PBEsol predicts that the (11-20) surface of TaSiC2 (R3m) (8.0 Å film) has a WF of 4.18 eV.
PBEsol gives the (101) surface plane of Zr4AuP (P4/mcc, tetragonal) (6.2 Å film) a WF of 3.58 eV.
LDA predicts that a neutral Zr vacancy (V_Zr) (site 2 of 2) in a sheet of Zr3S4Se2 (27-atom cell) has a WF of 6.57 eV.
HSE06 predicts that the (110) surface plane of RuGe (Pm-3m, cubic) (12.9 Å film) has a WF of 5.10 eV.
PBE gives the (10-11) surface plane of trigonal tellurium (P3_121, trigonal) (14.8 Å film) a WF of 5.16 eV. Experimentally, Te (P3121) has a work function of 4.95 eV.
r2SCAN predicts that the (010) surface of TiTaAl4 (Amm2) (5.8 Å film) has a WF of 4.31 eV.
LDA gives a 2D sheet of CdSnGe2Te2 (R3m, rhombohedral) (1 layer) (remark: doubtful) a WF of 5.67 eV.
r2SCAN predicts that the (010) surface of Ti2CN (C2/m) (6.0 Å film) has a WF of 3.58 eV.
PBEsol predicts that the (110) surface plane of double perovskite Ba2LiOsO6 (11.4 Å film) has a WF of 4.19 eV.
PW91 gives a film, in (001) orientation, of Y2Al3As2 (about 14 Å thick (on the ordered crystal's own axes)) a WF of 3.63 eV.
vdW-DF-cx predicts that a 2D sheet of Y2BNBr2 (remark: doubtful) has a WF of 4.61 eV.
PBEsol gives the (101) surface of RuNiSi4 (P4/mmm) (12.7 Å film) a WF of 5.04 eV.